DFT results

[HSE06+D3(BJ)] 1T-niobium ditelluride, [112̄0] axis strained uniaxially by -0.8%: density of states within about 0.2 eV of the Fermi level = 0.485 states/eV per atom, mean Fermi velocity = 5.929 10⁵ m/s, energy relative to the unstrained cell = 0.611 meV/atom, uniaxial stress, positive in tension = -0.916 GPa
[DFT-PBEsol] monoclinic AuInGeSe₂S₂ (#5), [100] axis strained uniaxially by -0.8%: volume = 23.6 Å³/atom
[DFT-r2SCAN] monoclinic vanadium tin oxide (V₃SnO₈) (#3): density of states within about 0.4 eV of the Fermi level = 0.269 states/eV per atom, spin polarisation near the Fermi level = 99.75 %, largest spin moment on one atom = 1.164 μB
[MACE-MPA-0 (machine-learned potential)] rhombohedral Cu₃In₂Sn₃ intermetallic (#166): bulk modulus = 56 GPa
[DFT-r2SCAN] BiSbOTe2 (Cmc21): electron effective mass = 0.18 m_e
[B3LYP] tetragonal beryllium lead sulfide (BePb₃S₄) (#121): calculated smallest direct gap = 1.276 eV
[DFT-r2SCAN] LaCr2SiGeC (P4mm): calculated band gap = 0.00 eV
[optB88-vdW] HgN3 (P21/c), at 0.5 GPa: electron effective mass = 1.73 m_e
[GLLB-SC] tetragonal perovskite potassium niobate, under biaxial strain of +2% in the (110) plane (remark: doubtful): electron effective mass = 0.57 m_e
[DFT-PBEsol] Gd2Cu2S5 (P42/m) (remark: without LO-TO splitting): highest zone-center phonon = 323 cm-1
[DFT-r2SCAN] rhombohedral Pt₂HgSn₄ intermetallic (#166): volume = 23.4 Å³/atom
[DFT-PBEsol] tetragonal AlCrRh₄Ga₂ intermetallic (#123): bulk modulus = 216 GPa
[AM05] Sc4LiAg3 (P4/mmm): calculated band gap = 0.00 eV
[DFT (LDA)] rhombohedral nickel copper fluoride (NiCuF₆) (#148): density of states within about 0.2 eV of the Fermi level = 0.531 states/eV per atom, spin polarisation near the Fermi level = -92.65 %, largest spin moment on one atom = 0.626 μB
[PBEsol+U] La3FeIn (Pm-3m): density of states within about 0.2 eV of the Fermi level = 0.826 states/eV per atom
[DFT-HSE06] tetragonal TiRhCoTl intermetallic (#119) (remark: doubtful: it includes the strain energy of another functional's geometry): formation energy = -0.41 eV/atom
[DFT-PBEsol] tetragonal Li₈Cu intermetallic (#139): reflectance at 589 nm = 90.95 %, refractive index at 589 nm = 0.244, extinction coefficient at 589 nm = 3.037, refractive index at 193 nm = 0.467, extinction coefficient at 193 nm = 0.881
[MACE-MPA-0 (machine-learned potential)] orthorhombic K₂TlPO₄ (#44), under biaxial strain of -0.75% in the (001) plane: volume = 18.0 Å³/atom
[DD-RSH-CAM] rhombohedral Sn₂SBr₂ (#166): calculated band gap = 1.36 eV
[DD-RSH-CAM] orthorhombic SrHgGeSe₄ (#40): calculated smallest direct gap = 2.377 eV [experimental value: band gap = 2.42 eV (powder)]
[DFT-r2SCAN] trigonal manganese selenide (#164), under biaxial strain of -2% in the (0001) plane: calculated smallest direct gap = 1.926 eV [experimental value: MnSe (F-43m): band gap = 3.4 eV (film)]
[r²SCAN-L] monoclinic SrCaPd₂Ga₄Si₂ (#5) (remark: doubtful: it includes the strain energy of another functional's geometry): formation energy = -0.55 eV/atom
[vdW-DF3-opt1] Pt3Cu2 (R-3m) (remark: doubtful: it includes the strain energy of another functional's geometry): formation energy = -0.12 eV/atom
[DFT-PBEsol] Ru2NiAl2 (I4mm), -2.4% uniaxial strain along [001]: volume = 12.6 Å³/atom